We ran SevenNet-l3i5 (machine-learned potential) on InN2Sc (space group #166) (at 8 GPa) and found that its V/N is 12 Å³/atom.
We ran GGA-PBEsol on MnPdRhSn (space group #216) (at 15 GPa) and found that its V/N is 14 Å³/atom.
We ran Vashishta (force field) on SiO2 (space group Pccn) (+2% biaxial strain in the (100) plane) and found that its V/N is 14 Å³/atom. In experiments on unstrained SiO2 (P3221), the volume is 12.57 Å³/atom (diffraction).
When Br3Cl3Cs2Sn2 (space group #99) (+0.8% uniaxial strain along [100]) is calculated with SevenNet-l3i5 (machine-learned potential), the V/N is 38 Å³/atom.
When C2Ge2Si3Sn (space group #25) (+2.4% biaxial strain in the (001) plane) is calculated with MACE-MPA-0 (machine-learned potential) (remark: doubtful: it relaxed to a cell whose proportions differ from the given one's by over 8%), the V/N is 17 Å³/atom.
When GeSn (space group #194) (at 6 GPa) is calculated with GGA-PBE, the V/N is 23 Å³/atom.
We ran GGA-PBE on MnO6SnSr2 (space group #123) (remark: not the ground state) and found that its V/N is 13 Å³/atom.
We ran PET-OMAD-S (machine-learned potential) on double perovskite AlO6SbSr2 (at 20 GPa) and found that its V/N is 11 Å³/atom.